Simulation summary

zircon VGdO4 was studied in DFT-HSE06, where its cell volume per atom equals 14 Å^3/atom. As measured, it has a volume of 13.63 Å³/atom (diffraction).
Within RPBE, Heusler InTiPd2 is found to have a cell volume per atom of 17 Å^3/atom.
Within r²SCAN+rVV10, δ-SnAu in P6_3/mmc, No. 194 is found to have a ΔHf of -0.1 eV/atom. In experiments on it, the formation enthalpy is -30.51 kJ/mol, or -0.1581 eV/atom (273 K, liquid-metal solution calorimetry).
Os2Sc in P6_3/mmc, No. 194 was studied in RPBE, where its cell volume per atom equals 17 Å^3/atom.